r²SCAN+rVV10 gives MoNi2S5 (C2/m) an E_f of -0.53 eV/atom.
r2SCAN meta-GGA gives CuNi2C2 (R-3m) (remark: the magnetic order is undecided) a maximum local magnetic moment of 0.83 Bohr magnetons, a μ_0M_s of 0.00 T, a magnitude of the spin polarization at the Fermi level of 0.00 % and an energy change from FM to the most stable non-FM ordering of -1 meV per magnetic atom.
r2SCAN meta-GGA predicts that NiWB (Pnma) has an E_f of -0.37 eV/atom.
r²SCAN+U predicts that Ni2CuO4 (C2/c) has a maximum local magnetic moment of 1.66 Bohr magnetons and an energy change from FM to the most stable non-FM ordering of -65 meV per magnetic atom.
r2SCAN meta-GGA gives TiW3Si2 (P4mm) an E_f of -0.21 eV/atom.
r²SCAN+rVV10 predicts that HfMn2Se4 (P2/m) has a magnetic moment per atom of 0.00 μB per atom.
r2SCAN meta-GGA predicts that Zn2BaS3 (Pca21) has an E_f of -1.40 eV/atom.
r²SCAN+rVV10 gives PtBiS3 (C2/m) a mass per unit volume of 7.39 g/cc, an E_hull (compound itself excluded from the hull) of 118 meV per atom and a cohesion energy of 3.93 eV/atom.
r²SCAN+rVV10 predicts that Mo2SiO7 (P2) (remark: the magnetic order is undecided) has a maximum local magnetic moment of 0.46 Bohr magnetons, a μ_0M_s of 0.04 T, a magnitude of the spin polarization at the Fermi level of 20 % and an energy change from FM to the most stable non-FM ordering of 0.0 meV per magnetic atom.
r2SCAN meta-GGA gives TiGa2MgO6 (P-3m1) a magnetic moment per atom of 0.00 μB per atom.
HSE06 hybrid DFT gives ReSeS (rhenium selenide sulfide) (P-1) a calculated E_g (direct) of 1.79 eV. Experiment gives ReSeS (alloy, P-1) an optical gap of 1.39 eV (exciton peak in optical absorption).
GGA-PBEsol gives Cr3Sc2Ge4 (Pnma) a mean atomic volume of 14.6 Å³/atom.
r2SCAN meta-GGA predicts that LuAl3O6 (Pca21) has a mean atomic volume of 10.3 Å³/atom.
r2SCAN meta-GGA predicts that Gd2ZrO5 (Cmcm) has a maximum local magnetic moment of 6.83 Bohr magnetons, a μ_0M_s of 0.00 T and an energy change from FM to the most stable non-FM ordering of -4 meV per magnetic atom.
r2SCAN meta-GGA predicts that CaNb6Ga (P4/nmm) has an E_f of -0.10 eV/atom.
r²SCAN+rVV10 gives Ge2MoO7 (P21) an E_f of -1.95 eV/atom.